1. NbTaO5 (P21/m): PBEsol a-axis length 3.899 angstrom, unit-cell parameter b 3.833 angstrom, unit cell dimension c 12.95 angstrom, theoretical density 6.071 g/cm³, average nearest-neighbor distance ⟨dNN⟩ 1.889 angstrom, lattice parameter β (conventional cell) 90.12 deg
2. Sc2Pt3Si2 (Pbam): PBE a-axis length 6.415 angstrom, unit-cell parameter b 8.741 angstrom, unit cell dimension c 4.068 angstrom, theoretical density 10.65 g/cm³, average nearest-neighbor distance ⟨dNN⟩ 2.540 angstrom, shortest interatomic distance 2.414 angstrom [measured: a = 6.349, b = 8.68, c = 4.032 Å (298 K, diffraction, on the paper's own axes)]
3. Ga3In4As7 (Cm), mercury-on-gallium substitution (Hg_Ga) (site 3 of 3), 1-in-9 replacement: PBEsol a-axis length 7.264 angstrom, unit-cell parameter b 4.191 angstrom, unit cell dimension c 24.04 angstrom, average distance from the dopant site to its 4 nearest neighbors 2.632 angstrom, ΔV/V (per-atom volumes) 0.678 %
4. hexagonal Na3Bi (P63/mmc): r²SCAN a-axis length 5.417 angstrom, unit cell dimension c 9.621 angstrom, theoretical density 3.776 g/cm³, average nearest-neighbor distance ⟨dNN⟩ 3.166 angstrom, shortest interatomic distance 3.127 angstrom [measured: a = 5.459 Å (Na3As type), density = 3.7 g/cm³]
5. PtK2C2 (P-3m1), phosphorus-on-carbon substitution (P_C), 1-in-12 replacement: r²SCAN a-axis length 5.176 angstrom, unit cell dimension c 5.306 angstrom, average distance from the impurity site to its closest neighbour 1.591 angstrom, ΔV/V (per-atom volumes) 3.929 %
6. B27 titanium monosilicide: r²SCAN a-axis length 6.512 angstrom, unit-cell parameter b 3.635 angstrom, unit cell dimension c 4.992 angstrom [measured: a = 6.55, b = 3.64, c = 4.99 Å (published cell of synthetic TiSi, on the paper's own axes)]
7. rutile nickelous fluoride (P42/mnm): PBEsol (remark: doubtful) a-axis length 4.567 angstrom, unit cell dimension c 3.065 angstrom, theoretical density 5.024 g/cm³, average nearest-neighbor distance ⟨dNN⟩ 1.950 angstrom, shortest interatomic distance 1.950 angstrom [measured: a = 4.65, c = 3.083 Å (rutile), density = 4.815 g/cm³ (rutile, 300 K, X-ray density)]
8. hexagonal gadolinium sesquioxide (P-3m1): PBEsol a-axis length 3.706 angstrom, unit cell dimension c 5.836 angstrom, theoretical density 8.672 g/cm³, average nearest-neighbor distance ⟨dNN⟩ 2.299 angstrom, shortest interatomic distance 2.229 angstrom [measured: Gd2O3 (body-centred cubic, Ia-3): density = 7.407 g/cm³ (288 K)]
9. SiGe (P-3m1), Bi substituting for Ge (next to 4 Si), 1 in 16: PBEsol a-axis length 3.962 angstrom, unit cell dimension c 12.89 angstrom, average distance from the dopant site to its 4 nearest neighbors 2.641 angstrom, ΔV/V (per-atom volumes) 2.330 %
10. dicalcium germanide (Ca2Ge) (I4/mmm), lanthanum-on-calcium substitution (La_Ca), doped at 1 in 16, biaxially strained by +1.5% in the (001) plane: PBE a-axis length 5.174 angstrom, unit cell dimension c 7.193 angstrom, average distance from the dopant site to its 4 nearest neighbors 3.125 angstrom, ΔV/V (per-atom volumes) 0.129 %
11. molybdenum mononitride (MoN) (P63/mmc): PBE a-axis length 2.858 angstrom, unit cell dimension c 11.39 angstrom, theoretical density 9.064 g/cm³, average nearest-neighbor distance ⟨dNN⟩ 2.164 angstrom, shortest interatomic distance 2.148 angstrom [measured: MoN (hexagonal): density = 9.18 g/cm³ (theoretical (full) density)]
12. IrRu2HfO8 (Immm), arsenic-on-oxygen substitution (As_O) (next to 1 Hf and 2 Ru), 1-in-16 replacement: PBEsol a-axis length 5.999 angstrom, unit-cell parameter b 7.030 angstrom, unit cell dimension c 6.592 angstrom, average distance from the dopant site to its 3 nearest neighbors 2.355 angstrom, ΔV/V (per-atom volumes) 5.817 %
13. Ta2W2Mo (I4mm), Nb substituting for Ta (next to 4 Mo, 5 Ta and 5 W), under +3% of biaxial strain in the (001) plane, 25% Nb: PBE a-axis length 3.319 angstrom, unit cell dimension c 15.78 angstrom, average distance from the dopant site to its 14 nearest neighbors 3.018 angstrom, ΔV/V (per-atom volumes) -0.058 %
14. MoWSi4 (Cmmm): PBEsol a-axis length 4.526 angstrom, unit-cell parameter b 7.829 angstrom, unit cell dimension c 4.526 angstrom, theoretical density 8.120 g/cm³, average nearest-neighbor distance ⟨dNN⟩ 2.594 angstrom, shortest interatomic distance 2.585 angstrom
15. InScCs2F6 (Fm-3m): PBE a-axis length 9.462 angstrom, theoretical density 4.231 g/cm³, average nearest-neighbor distance ⟨dNN⟩ 2.370 angstrom, shortest interatomic distance 2.041 angstrom
16. InAlNa2Si4O12 (C2), strontium-on-sodium substitution (Sr_Na) (site 2 of 2), 1-in-4 replacement: PBE a-axis length 9.864 angstrom, unit-cell parameter b 9.090 angstrom, unit cell dimension c 5.402 angstrom, average distance from the dopant site to its 6 nearest neighbors 2.512 angstrom, ΔV/V (per-atom volumes) 3.261 %